| compound | space group | system | measured | method | remark | result |
|---|---|---|---|---|---|---|
| α-MnTe | P63/mmc | temperature: 300 | thermal conductivity 0.013 W/(cm K) (298 K, stoichiometric) | hybrid DFT (HSE06) | without scattering by spins | largest principal value of the lattice thermal conductivity tensor at 300 K (HSE06, phonon BTE) 2.54 W/m-K; isotopically pure mean κ<sub>L</sub> at 300 K (HSE06, BTE) 1.91 W/m-K; aa component of the lattice thermal conductivity tensor at 300 K (phonon Boltzmann equation, DFT-HSE06) 1.58 W/m-K; κ<sub>L</sub> along b at 300 K (BTE, HSE06) 1.58 W/m-K; lattice thermal conductivity along the c axis at 300 K (BTE, HSE06) 2.54 W/m-K |
| vanadium dioxide(M1) | - | temperature: 300 | thermal conductivity 3.5 W/(m K) (polycrystal, 99% dense, 295 K, laser flash) | hybrid DFT (HSE06) | without scattering by spins | largest principal value of the lattice thermal conductivity tensor at 300 K (HSE06, phonon BTE) 6.99 W/m-K; isotopically pure mean κ<sub>L</sub> at 300 K (HSE06, BTE) 6.13 W/m-K; aa component of the lattice thermal conductivity tensor at 300 K (phonon Boltzmann equation, DFT-HSE06) 6.98 W/m-K; κ<sub>L</sub> along b at 300 K (BTE, HSE06) 5.64 W/m-K; lattice thermal conductivity along the c axis at 300 K (BTE, HSE06) 6.06 W/m-K |
| Al<sub>2</sub>SiSe | I-42d | temperature: 300 | - | hybrid DFT (HSE06) | - | largest principal value of the lattice thermal conductivity tensor at 300 K (HSE06, phonon BTE) 18.05 W/m-K; isotopically pure mean κ<sub>L</sub> at 300 K (HSE06, BTE) 18.54 W/m-K; HSE06-BTE ratio of four-phonon to total scattering for heat-conducting modes at T = 300 K 7.6 %; mean free path above which phonons carry half of the heat at 300 K (Boltzmann transport, HSE06) 120.3 nm; aa component of the lattice thermal conductivity tensor at 300 K (phonon Boltzmann equation, DFT-HSE06) 18.05 W/m-K; κ<sub>L</sub> along b at 300 K (BTE, HSE06) 18.05 W/m-K |
| Al<sub>2</sub>NdLaO<sub>6</sub> | R32 | temperature: 300, grain: 20 | - | hybrid DFT (HSE06) | - | largest principal value of the lattice thermal conductivity tensor at 300 K (HSE06, phonon BTE) 8.07 W/m-K; isotopically pure mean κ<sub>L</sub> at 300 K (HSE06, BTE) 6.52 W/m-K; HSE06-BTE ratio of four-phonon to total scattering for heat-conducting modes at T = 300 K 13.0 %; mean free path above which phonons carry half of the heat at 300 K (Boltzmann transport, HSE06) 3.2 nm; aa component of the lattice thermal conductivity tensor at 300 K (phonon Boltzmann equation, DFT-HSE06) 5.72 W/m-K; κ<sub>L</sub> along b at 300 K (BTE, HSE06) 5.72 W/m-K |